Simulation summary

RPBE predicts that dysprosium gallium garnet (Ga5Dy3O12) has a mean atomic volume of 12 A^3/atom. Experiment gives it a volume of 11.65 Å³/atom (300 K, diffraction).
rVV10 gives Al2CuO4 [Fd-3m] a mean atomic volume of 10 A^3/atom. As measured, it has a volume of 9.40 Å³/atom (diffraction).
DFT-LDA predicts that spinel In2CdS4 has a mean atomic volume of 22 A^3/atom. In the lab, it shows a volume of 22.48 Å³/atom (diffraction).
r²SCAN gives chalcopyrite SnCdAs2 a mean atomic volume of 28 A^3/atom.
PBE+D3 predicts that PbLi2GeS4 [I-42m] has a mean atomic volume of 20 A^3/atom.
r2SCAN+D4 gives NaSb [P2_1/c] a mean atomic volume of 29 A^3/atom. In experiments on it, the volume is 29.80 Å³/atom (diffraction).
BEEF-vdW predicts that VTbO4 [I4_1/amd] has a mean atomic volume of 14 A^3/atom. Experiment gives it a volume of 13.58 Å³/atom (diffraction).
PBE+U gives YMnO3 [P63cm] a mean atomic volume of 13 A^3/atom. Measurements on it find a volume of 12.49 Å³/atom (diffraction).
AM05 predicts that lanthanum orthoferrite (FeLaO3) has a mean atomic volume of 11 A^3/atom. In experiments on FeLaO3 (Pnma), the volume is 12.11 Å³/atom (diffraction).
r2SCAN+D3 predicts that Au2Tm [I4/mmm] has a mean atomic volume of 20 A^3/atom. Measurements on it find a volume of 19.69 Å³/atom (diffraction).
revPBE+D3 predicts that Ta2NiS5 [Cmcm] has a mean atomic volume of 18 A^3/atom.
LAK predicts that Sn3Hf5 [P6_3/mcm] has a mean atomic volume of 23 A^3/atom. In experiments on Sn3Hf5 (P63/mcm), the volume is 21.79 Å³/atom (diffraction).